Simulation summary

DFT-HSE06 predicts that a (11-20)-oriented Ga4Pd2RhBa surface (space group R-3m) (8.5 Å thin film) has a calculated energy gap of 0.0 eV.
In experiments on Ag2BaGeS4 (I-42m), the optical gap is 2.02 eV (at room temperature, by diffuse reflectance, on a polycrystalline sample). DFT-r2SCAN predicts that a (100)-oriented Ag2BaGeS4 surface (space group I222) (10.0 Å thin film) (remark: doubtful: a label or description may not fit the structure that was computed) has a calculated energy gap of 1.5 eV.
HISS predicts that KFrI2 (space group R-3m) has a calculated energy gap of 4.9 eV.
DFT-HSE06 predicts that the (11-20) surface of Ti2Mo3 (space group R-3m) (8.8 Å film) has a calculated energy gap of 0.0 eV.
DFT-r2SCAN gives a (101)-oriented anti-rutile dititanium nitride surface (7.7 Å thin film) a calculated energy gap of 0.0 eV.
HISS gives a (010)-oriented Sn2In3Mg surface (space group Cmmm) (21.4 Å thin film) a calculated energy gap of 0.0 eV.
PBEsol+DMFT gives a (100)-oriented SnPd2Sc2 surface (space group P4/mbm) (7.5 Å thin film) a calculated energy gap of 0.0 eV.
DSH predicts that BiCs4SbO5 (space group Cm) has a calculated energy gap of 5.1 eV.
DFT-HSE06 gives Al2AuAg7Sb (space group Cm) a calculated energy gap of 0.0 eV.
HSE12s predicts that the (111) surface of Ca2RuH6 (space group Fm-3m) (16.4 Å film) has a calculated energy gap of 4.1 eV.
DFT-HSE06 predicts that a (100)-oriented Bi2Mn2Ba surface (space group I4/mmm) (4.5 Å thin film) (remark: not the ground state) has a calculated energy gap of 0.0 eV.
DFT-HSE06 gives a (100)-oriented Ag2SiS3 surface (space group Cmc2_1) (11.4 Å thin film) a calculated energy gap of 2.9 eV.
DFT-r2SCAN gives Pt2Rh3Ru2 (space group C2/m) a calculated energy gap of 0.0 eV.
DFT-r2SCAN gives Pb3MgS2Se2 (space group R3m) a calculated energy gap of 0.5 eV.
r2SCAN+D3(BJ) predicts that a sheet of NbSe2IBr (space group P-1) (2 monolayers) has a calculated energy gap of 1.3 eV.
TASK gives a (11-20)-oriented TaLiO2 surface (space group P6_3/mmc) (5.8 Å thin film) a calculated energy gap of 0.2 eV.
BEEF-vdW predicts that Bi4S3Se3 (space group Pmc2_1) has a calculated energy gap of 1.2 eV.
DFT-HSE06 predicts that a (101) film of AlCr4V (≈8 Å thick, Cr → W substitution at the outermost Cr sites) has a calculated energy gap of 0.0 eV.
BEEF-vdW gives a (100)-oriented Nb7Ta surface (space group I4/mmm) (11.6 Å thin film) a calculated energy gap of 0.0 eV.
DFT-PBEsol gives a (110)-oriented Zn4Pd5Sc surface (space group P4/mmm) (6.7 Å thin film) a calculated energy gap of 0.0 eV.
BEEF-vdW gives a (10-11)-oriented Ni2Co2Ru3 surface (space group R-3m) (8.9 Å thin film) a calculated energy gap of 0.0 eV.
DFT-PBEsol predicts that the (100) surface of CaScSe2 (space group P4/nmm) (4.0 Å film) has a calculated energy gap of 0.0 eV.
HISS gives a (110)-oriented RuV3 surface (space group Fm-3m) (6.3 Å thin film) a calculated energy gap of 0.0 eV.
DSH predicts that ScIn2AlGaN5 (space group Cm) has a calculated energy gap of 2.8 eV.
DFT-HSE06 predicts that a (11-20)-oriented Ni2Co3Rh surface (space group P3m1) (7.6 Å thin film) has a calculated energy gap of 0.0 eV.
DD-r2SCANH gives BiMg2Sr4P3 (space group Cm) a calculated energy gap of 1.5 eV.
DFT-PBEsol gives a (11-20)-oriented Bi2PtNi surface (space group P-3m1) (8.5 Å thin film) a calculated energy gap of 0.0 eV.
DFT-PBEsol predicts that Nb4AgCu3O12 (space group P1) has a calculated energy gap of 0.8 eV.
DFT-HSE06 gives NbPt2Pd6 (space group C2/m) a calculated energy gap of 0.0 eV.
DFT-HSE06 predicts that PtRu2Ti3 (space group P4/mmm) has a calculated energy gap of 0.0 eV.
PBEsol+DMFT gives NiRhGe (space group F-43m) a calculated energy gap of 0.0 eV.
DFT-HSE06 gives the (001) surface of Ge2Si3 (space group C2/c) (15.5 Å film, hydrogen-capped) a calculated energy gap of 1.5 eV.